First-principles data

Formula; Symmetry; Case; Method; Remark; Result; expt.
Tl2Ge2Br3I3; Cm; -; LAK; -; theoretical band gap 0.5 eV; -
MnCu2; Pnma; -; PBE; -; maximum distance from Mn to its first-shell neighbors 2.658 Å; -
PbSi2CGe2; Cm; on the lattice of SnSi2CGe2; r²SCAN; doubtful; N(E) within ~0.2 eV of E_F 0.180 states/eV per atom; -
RhCo; R-3m; -; PBEsol; -; "N(E) within ~0.4 eV of E_F 1.430 states/eV per atom; spin polarization near the Fermi level -26.40 %; maximum local spin moment 1.898 Bohr magnetons"; -
stannite Cu2HgSnSe4; I-42m; +4.5% uniaxial strain along [001]; PBEsol; -; mean atomic volume 24 A^3/atom; unstrained Cu2HgSnSe4 (I-42m): volume 24.25 Å³/atom (diffraction)
Ba2LaTaO6; P4/mmm; -; TPSS; -; heat of formation -2.9 eV atom⁻¹; -
TiAsCl; P3m1; +1% (0001) biaxial strain, out-of-plane dimension fixed; PBEsol0; -; theoretical E_g^dir 2.342 eV; -
Pb2AlBiO6; Fm-3m; -; PBEsol; -; mean atomic volume 13 A^3/atom; -
In5SbAs4; Cm; -; PBE; -; heat of formation -0.2 eV atom⁻¹; -
TaGe2; I4/mmm; uniaxial [100] strain of +3%; r²SCAN; without LO-TO splitting; highest phonon wavenumber at q = 0 (without LO–TO splitting) 226 cm-1; -
CaTl2Si2; P4mm; +1% equibiaxial strain in (110); r2SCAN+D3(BJ); -; theoretical band gap 0.0 eV; -
WMoSe4; P-6m2; -1.5% uniaxial strain along [0001]; GFN1-xTB (tight binding); -; lowest Γ-point phonon frequency excluding acoustic modes (imaginary reported as negative) 23.55 cm-1; -
HfAgGa2; P4/mmm; +3% equibiaxial strain in (001); revTPSS; -; average v_F 7.014 10⁵ m/s; -
Co2PdPtCu4; P4mm; -; EAM (force field); -; incompressibility 135 GPa; -
Na3AlP2; C2/c; -4.5% equibiaxial strain in (001); r²SCAN; -; CBM effective mass 0.51 mₑ; -
ZrPtS4; P2/m; -; GW (G₀W₀@PBE); -; theoretical band gap 1.4 eV; -